Compound; Symmetry; System; lab value; Theory; Calculated band gap [eV]
Ga6Se5S; Cm; sheet, 1 layer; -; HSE06+D3(BJ); 3.02
triclinic YAsS4; P-1; -; -; HSE06+D3; 2.59
tetragonal Mg6AgAl; I4/mmm; -; -; LDA; 0.00
monoclinic Pt2BiSbAs2; P21; -; -; sX-LDA; 0.00
hexagonal Hf6AuAs2(10-10) surface; P-62m; 12.8-Å-thick slab; -; HSE06; 0.00
BaIrIn2; Cmcm; (110) surface, 4.1 Å film; -; HSEsol+SOC; 0.00
tetragonal Au5Zn4Ge(110) surface; P4/mmm; 6.8-Å-thick slab; -; optPBE-vdW; 0.00
monoclinic GaB2As3; Cm; -; -; HSE06; 1.17
Bi2O2S; Pnnm; (100) surface, 7.6 Å film; -; HSE06; 2.49
CoSe2; -; (100) film, about 9 Å thick, with S for the outermost Se; -; HSE06; 0.00
MgSiO3 post-perovskite; Cmcm; (110) surface, 10.3 Å film; bulk MgSiO3 (enstatite, Pbca): band gap 8.8 eV (300 K, normal-incidence specular reflectance); HISS; 6.18
FeCoGa; I4mm; (100) surface, 7.1 Å film; -; HSE12s; 0.00
monoclinic Hf2ZrTiTe8; C2/m; 2D sheet, 1 monolayer; -; HSE06+D3(BJ); 0.00
orthorhombic NbRhNi(100) surface; Amm2; 9.6-Å-thick slab; -; MS0; 0.00
orthorhombic BaZnCl4(001) surface; Pbcn; 10.2-Å-thick slab; -; HSE12; 6.63
tetragonal AlZrTe; P4/nmm; -; -; HSE06; 0.00
monoclinic Hg2Zn4SSe5; Cm; -; -; LDA; 0.34
hexagonal LuCuAl(10-10) surface; P-62m; 6.0-Å-thick slab; -; BEEF-vdW; 0.00
rhodium metal; -; (0001)-oriented film, approximately 13 Å thick; -; EV93; 0.00
monoclinic ordered Si0.5Sn0.5; C2; -; -; HSE06; 0.69
tetragonal Ru2ZnAl3(101) surface; P4/mmm; 11.7-Å-thick slab; -; LDA; 0.00
monoclinic Sr4O3F2(010) surface; C2/m; 3.6-Å-thick slab; -; HSEsol; 3.16
monoclinic Lu2NbVO8; C2; -; -; r2SCAN; 2.98
hexagonal Zr6Al2P(10-10) surface; P-62m; 6.5-Å-thick slab; -; r2SCAN; 0.00
1T-TiS2; P-3m1; -; band gap 0.17 eV (1T); optPBE-vdW; 0.00
tetragonal ordered PbS0.2Se0.8(100) surface; I4/m; 9.6-Å-thick slab; -; HSE06; 1.53
cubic magnesium peroxide; -; -; MgO2 (Pa-3): optical gap 4.41 eV (nanostructure, UV-Vis absorption); HSE06; 6.56
EuCdSn; P63mc; -; -; HISS; 0.00
tetragonal BiOBr; P4/nmm; sheet, 1 layer; bulk BiOBr (P4/nmm): band gap 2.75 eV (indirect); HSE06+D3; 3.43
Y3Ni2CuAl3; -; (10-10)-oriented film, thickness ≈ 12 Å, indices referred to the ordered cell; -; LDA; 0.00
orthorhombic Ti2Ta2Zn(010) surface; Fmmm; 6.5-Å-thick slab; -; PBEsol; 0.00
cubic TiV2Mo(110) surface; Fm-3m; 8.6-Å-thick slab; -; HSE06; 0.00